Calculated properties

Within r2SCAN, a neutral interstitial H atom (H_{i}) in La6Ir2PtNi (R3) (calculated in a cell of 30 atoms) is found to have a greatest distance moved by any host atom of 0.121 angstrom. Sc6RuSe2 (P-62m) was studied in WC, where its average DOS within approximately ±0.4 eV of the Fermi level equals 0.996 states/eV per atom. Within r2SCAN+SOC, I at the Te position (ITe) in Sc10Sb3Te3 (P-62m) (1 of 6 replaced) is found to have an average DOS within approximately ±0.4 eV of the Fermi level of 0.762 states/eV per atom. A neutral C vacancy defect (VC) (site 2 of 3) in ZrTi7C4 (Pm) (calculated in a cell of 36 atoms) was studied in r2SCAN+D3(BJ)-ATM, where its average DOS within approximately ±0.4 eV of the Fermi level equals 0.675 states/eV per atom. Ti3TaPt2Al6 (Imm2) was studied in r2SCAN, where its average DOS within approximately ±0.4 eV of the Fermi level equals 0.581 states/eV per atom. Within r2SCAN, the (11-20) surface plane of ZnAlAsS (R3m) (5.9 Å thick layer) is found to have an electron affinity (EA) of 4.31 eV. Pt at the Ni position (PtNi) in PdNi2Ge4 (R-3m) (1 of 8 replaced) was studied in r2SCAN+SOC, where its average DOS within approximately ±0.4 eV of the Fermi level equals 0.334 states/eV per atom. I substituting for Te in Bi2O2Te (I4/mmm) (1 in 5) was studied in r2SCAN+D4, where its theoretical widest DOS gap near the Fermi level EF equals 0.475 eV and its theoretical HOMO-LUMO energy gap ΔEHL equals 0.000 eV. Ga3Al2As2P3 (F222) was studied in revPBE0, where its theoretical electronic band gap equals 2.73 eV. Within LDA, the (110) surface plane of Nb2MoNi (P4/mmm) (9.1 Å thick layer) is found to have a theoretical electronic band gap of 0.00 eV. Within HSE06, the (110) surface plane of Cs2MnCl6 (Fm-3m) (7.2 Å thick layer) is found to have a theoretical electronic band gap of 2.44 eV. The (110) surface plane of LaYRuCu (F-43m) (4.9 Å thick layer) was studied in r2SCAN, where its specific surface energy equals 0.78 J/m². Hf4InAlN2 (Amm2) was studied in PET-MAD-S 1.6 (machine-learned potential), where its volume equals 16.3 Å³/atom. Within r2SCAN+SOC, the (10-11) surface of BaMg2Ag2Ga2 (R-3m) (7.8 Å film) is found to have an electron work function of 3.78 eV. Within HSE06, a neutral O vacancy defect (VO) in Lu5Si3O (Fmmm) (36-atom cell, chemical potentials of the pure elements) (remark: doubtful: it includes the strain energy of another functional's geometry) is found to have a defect formation energy of 6.03 eV. Mg4ZnCd3Te8 (C2) was studied in PBEsol, where its formation enthalpy equals -0.59 eV per atom. A neutral Ca vacancy in CaPd2GeSi (P4/nmm) (30-atom cell) was studied in PBEsol, where its average DOS within approximately ±0.4 eV of the Fermi level equals 0.497 states/eV per atom. Within HSE06, Ce2Pd2Pb (P4/mbm) is found to have a theoretical electronic band gap of 0.00 eV. A neutral O vacancy (6-fold site) in Sr2CrTaO6 (I4/m) (30-atom cell) was studied in HSE06 (remark: not the ground state), where its theoretical widest DOS gap near the Fermi level EF equals 1.121 eV, its theoretical HOMO-LUMO energy gap ΔEHL equals 1.121 eV, its total spin moment ms of the cell equals 9 μB and its maximum local spin moment equals 2.900 μB. Experimentally, PdF4 (Fdd2) has a volume of 12.57 Å³/atom (diffraction). Within HSEsol, PdF4 (palladium(IV) fluoride) (I4_1md) is found to have a volume of 12.5 Å³/atom. Within optB88-vdW, HfZrSe10 (Amm2) is found to have a mixing energy relative to ZrSe5 and HfSe5 in the Cmcm structure of 0.087 meV/atom. The (110) surface plane of Pd8AgGa2 (C2/m) (3.8 Å thick layer) was studied in PBEsol, where its average DOS within approximately ±0.2 eV of the Fermi level equals 0.769 states/eV per atom. Sc at the Y position (ScY) in Y3MnAl3Si2 (P-62m) (1 of 9 replaced) was studied in SCAN+rVV10 (remark: not the ground state; doubtful: it includes the strain energy of another functional's geometry), where its energy of substitution equals 0.21 eV. Within PBEsol, Ba2Rh (P4_2/mnm) is found to have a formation enthalpy of -0.11 eV per atom.